First-principles data

GGA-PBE run on HfTiO₄ (hafnium titanate) in No. 12, +3% isotropic strain within the (010) plane finished: cell parameter a = 11.32 Å, unit cell dimension b = 3.855 Å, c lattice constant = 7.955 Å, density = 5.931 g cm⁻³, average nearest-neighbor distance ⟨d_NN⟩ = 1.983 Å, longest O bond length in the first coordination shell = 2.197 Å [experimental value: unstrained HfTiO4 (Pbcn): density = 7.21 g/cm³]
r²SCAN run on HgZnAl₆ in No. 123, -1.2% isotropic strain within the (110) plane finished: cell parameter a = 4.050 Å, c lattice constant = 8.011 Å, density = 5.407 g cm⁻³, average nearest-neighbor distance ⟨d_NN⟩ = 2.793 Å, d_min(Zn–first shell) = 2.779 Å, longest Zn bond length in the first coordination shell = 2.894 Å
LDA run on Ti in P6/mmm, +0.5% uniaxial strain along [11-20] finished: DOS within ~0.2 eV of E_F = 1.036 states/eV per atom, average electron speed at the Fermi level = 2.195 10⁵ m/s
EAM (force field) run on B2 cobalt aluminide, under an applied pressure of 15 GPa (remark: without LO-TO splitting) finished: top zone-centre optical mode = 340 cm⁻¹
r²SCAN run on FeGa₂Te₄ in No. 111 (remark: not the ground state; doubtful: it includes the strain energy of another functional's geometry) finished: ΔH_f = -0.28 eV per atom
GGA-PBEsol run on SnSi₃C₄ in No. 38, ε_[100] = +1.6%, uniaxial finished: longest Sn bond length in the first coordination shell = 2.111 Å, average Poisson strain = -0.295 %
r²SCAN run on Ba₂BiSbO₆ in No. 225, +2.4% isotropic strain within the (001) plane finished: mean atomic volume = 16.4 Å3/atom [experimental value: unstrained Ba2BiSbO6 (Fm-3m): volume = 15.79 Å³/atom (diffraction)]
HSE06@PBE run on TlAlF₄ (thallium tetrafluoroaluminate) in No. 140, -0.75% isotropic strain within the (110) plane finished: theoretical minimum direct band gap = 5.312 eV